When rhombohedral Bi2Sn2Te3 (R-3m) is calculated with r2SCAN, from the Fermi surface, the r2SCAN mean plasma frequency ωp is 4.65 eV.
We ran r2SCAN, from the Fermi surface on Pb3As2 (R-3m) and found that its r2SCAN mean plasma frequency ωp is 2.48 eV.
We ran r2SCAN, from the Fermi surface on InGe2Te4 (R-3m) and found that its r2SCAN mean plasma frequency ωp is 3.54 eV.
When SnTe4 (R-3m) is calculated with r2SCAN, from the Fermi surface, the r2SCAN mean plasma frequency ωp is 2.88 eV.
When anti-CdI2-type dititanium oxide is calculated with r2SCAN, from the Fermi surface, the r2SCAN mean plasma frequency ωp is 3.82 eV.
We ran r2SCAN, from the Fermi surface on Ge3Sb4 (R-3m) and found that its r2SCAN mean plasma frequency ωp is 5.95 eV.
As measured, TiSe2 (P-3m1) has a plasma energy of 0.992 eV (single crystal, in the basal plane, 300 K, Drude-Lorentz fit to infrared reflectance). When 1T-titanium diselenide is calculated with r2SCAN, from the Fermi surface, the r2SCAN mean plasma frequency ωp is 1.95 eV.
We ran r2SCAN, from the Fermi surface on 1T-silicon ditelluride and found that its r2SCAN mean plasma frequency ωp is 3.54 eV.
When Ge2SbTe4 (R-3m) is calculated with r2SCAN, from the Fermi surface, the r2SCAN mean plasma frequency ωp is 3.57 eV.
We ran r2SCAN, from the Fermi surface on TlMoS2 (P63/mmc) and found that its r2SCAN mean plasma frequency ωp is 4.96 eV.